Calculated properties

We ran DFT-r2SCAN on CaHfPt2Al in I-4m2 and found that its ρ is 10.23 g/cm3, its average nearest-neighbour interatomic distance is 2.755 angstrom, its a-axis lattice constant is 4.215 angstrom, its length of lattice vector c is 11.62 angstrom and its mean distance between the hafnium site and the 8 closest atoms is 2.804 angstrom.

We ran HSE12s on NiCuAl2 in Fm-3m and found that its elastic modulus C44 is 114.6 GPa, its Poisson's ratio (Hill) is 0.295, its aggregate compressional wave velocity VP is 6.364 km s⁻¹, its isotropic aggregate VS is 3.434 km s⁻¹ and its elastic Debye temperature θD is 493.6 K.

When MnFe2Zn4 in R-3m is calculated with GAM, the net spin moment is 1.3 μB/atom.

As measured, MgScAlO4 (YbFe2O4 type, R-3m) has a refractive index of 1.8237 (single crystal, at 900 nm, in the basal plane, variable angle spectroscopic ellipsometry). We ran G0W0+BSE on MgScAlO4 in R3m and found that its lowest direct exciton binding energy is 0.998 eV, its optical gap (lowest bright exciton) is 5.703 eV and its RI at 589 nm (incl. excitons) is 1.836.

When TiZr2N in Immm is calculated with DFT-PBEsol, the wavenumber of the lowest-lying optical phonon at the Brillouin zone centre (negative if imaginary) is 170.0 cm-1.

When CuHg2BS4 in I-4 is calculated with WC (remark: doubtful: the gap is so narrow that the bands may be crossed or inverted), the calculated Eg (direct) is 0.128 eV.

We ran PET-OMAD-S (machine-learned potential) on Sc4C2SSe in P-6m2 and found that its bulk modulus B0 is 119 GPa.

In the lab, MnPd (P4/mmm) shows an ordered moment of 4.4 μB (for Mn, neutron diffraction). We ran TM on B2 MnPd in Pm-3m (remark: not the ground state) and found that its density of states N(E) averaged over approximately EF ± 0.2 eV is 0.544 states/eV per atom, its spin polarization near the Fermi level is -51.00 % and its maximum local spin moment is 3.948 Bohr magnetons.

When AgZn2AlS4 in I-42m is calculated with DFT-PBEsol, the calculated Eg (direct) is 1.816 eV.

When Na2MgCdAs2 in P-4m2 is calculated with DFT-PBEsol, the elastic modulus C33 is 66.10 GPa, the elastic modulus C44 is 16.75 GPa, the Poisson's ratio (Hill) is 0.262, the aggregate compressional wave velocity VP is 3.959 km s⁻¹, the isotropic aggregate VS is 2.249 km s⁻¹ and the elastic Debye temperature θD is 262.2 K.

Experiment gives unstrained BeTe (F-43m) a smallest direct gap of 4.2 eV. When B3 beryllium telluride ([110], [001] shear strain component = +3.38%) is calculated with SCAN, the calculated Eg (direct) is 3.600 eV.

When IrAsSe in P213 is calculated with DFT-PBEsol, the max. Γ phonon freq. (computed cell) is 278.4 cm-1.